First-principles data

According to hybrid DFT (HSE06), monoclinic Bi4 S7 Sn1 (Cm, no. 8) (uniaxial strain ε = -1.5% along [100]) has a calculated smallest direct gap of 0.989 eV, an energy relative to the unstrained cell of 1.027 meV/atom and a uniaxial stress, positive in tension of -0.510 GPa.
According to GW (G0W0@HSE06), rhombohedral Li1 O6 Rh1 Si2 (R3, no. 146) has a calculated band gap of 5.58 eV.
According to vdW-DF-C09, monoclinic Au2 Ba4 O1 (P2$_1$/m, no. 11) (remark: doubtful: it includes the strain energy of another functional's geometry) has a formation energy of -1.15 eV/atom.
According to DFT (PBEsol), SrPb3Zr2S4Te4 (Amm2) has a volume of 28.2 Å³/atom.
According to DFT (PBEsol), rhombohedral Ba1 Se1 Sr1 Te1 (R3m, no. 160) has a formation energy of -1.88 eV/atom.
According to M06-SX, rhombohedral Se1 Te2 (R3m, no. 160) has a calculated smallest direct gap of 1.253 eV.
According to r²SCAN+rVV10, triclinic C$_{14}$H$_{16}$Cu$_2$N$_8$S$_4$ (P-1, no. 2) (under 2 GPa) has a volume of 9.7 Å³/atom. Experimentally, C14H16Cu2N8S4 (P-1) at ambient pressure has a volume of 11.05 Å³/atom (100 K, diffraction).
At the DFT (PBEsol) level, tetragonal Mn4 Ni5 (I4/mmm, no. 139) (remark: not the ground state; doubtful) shows a density of 9.195 g/cm³, a mean distance to the nearest neighbour of 2.373 Å, a lattice constant a of 7.395 Å, a lattice constant c of 3.390 Å and a mean distance from the Ni site to its 8 nearest neighbours of 2.432 Å.
According to DFT (r2SCAN), tetragonal Ca1 Cd2 O4 Sr1 (I4/mmm, no. 139) (same cell size and shape as SrCaCu$_2$O$_4$) has a density of states within about 0.2 eV of the Fermi level of 0.129 states/eV per atom.
According to rVV10, trigonal Mo3 Se5 Te3 V1 (P3m1, no. 156) has a volume of 23.1 Å³/atom.
According to DFT (PBEsol), ScInN2 (P3m1) (-3.6% uniaxial strain along [0001], other dimensions held) has a hole mass (harmonic mean over directions) of 0.410 m_e.
At the DFT (PBEsol) level, monoclinic Co2 Pd1 Si3 Ti3 (Cm, no. 8) shows a density of states within about 0.2 eV of the Fermi level of 0.682 states/eV per atom.
According to G0W0+BSE, rhombohedral O8 Sb2 Sr3 (R-3m, no. 166) (biaxial ε$_∥$ = -2%, (0001) plane) has a binding energy of the lowest direct exciton of 0.831 eV and a refractive index at 589 nm with excitons of 1.870.
At the DFT (r2SCAN) level, rhombohedral Ni1 Pt2 Ru5 (R-3m, no. 166) shows a density of states within about 0.2 eV of the Fermi level of 1.162 states/eV per atom, a spin polarisation near the Fermi level of -14.13 % and a largest spin moment on one atom of 1.163 μB.
According to PET-OMat-S (machine-learned potential), monoclinic Be1 Mg1 S6 Zn4 (Cm, no. 8) (uniaxial strain ε = +1% along [100]) has a volume of 19.7 Å³/atom.
According to r²SCAN+SOC, orthorhombic Co3 Ni2 Pt1 W2 (Pmm2, no. 25) (uniaxial strain ε = +1.5% along [001]) has a density of states within about 0.2 eV of the Fermi level of 0.737 states/eV per atom.